Calculated properties

DFT (r2SCAN) gives hexagonal Fe$_2$P a cell volume per atom of 10.9 Å3/atom. In experiments on it, the volume is 11.46 Å³/atom (295 K, diffraction). r²SCAN+U predicts that MnTi2O4 in P41 has a cell volume per atom of 11.6 Å3/atom. r²SCAN+U gives monoclinic NaLaVO$_4$ in P2$_1$/c a cell volume per atom of 14.1 Å3/atom. r²SCAN+U+rVV10 predicts that tetragonal scheelite BiVO$_4$ has a cell volume per atom of 12.6 Å3/atom. When BiVO4 (Pbcn) is measured, the volume is 13.51 Å³/atom (diffraction). DFT-PBE gives CsSmMgTe3 in Cmcm a cell volume per atom of 40.1 Å3/atom. DFT (r2SCAN) gives rhombohedral Co$_5$Be$_4$P in R$\bar{3}$m a cell volume per atom of 8.7 Å3/atom. rev-vdW-DF2 predicts that monoclinic GaAlTe$_3$ in Cm has a cell volume per atom of 31.8 Å3/atom. DFT-PBE gives tetragonal ordered Rb$_{0.4}$Na$_{1.6}$O in I4/mmm a cell volume per atom of 16.3 Å3/atom.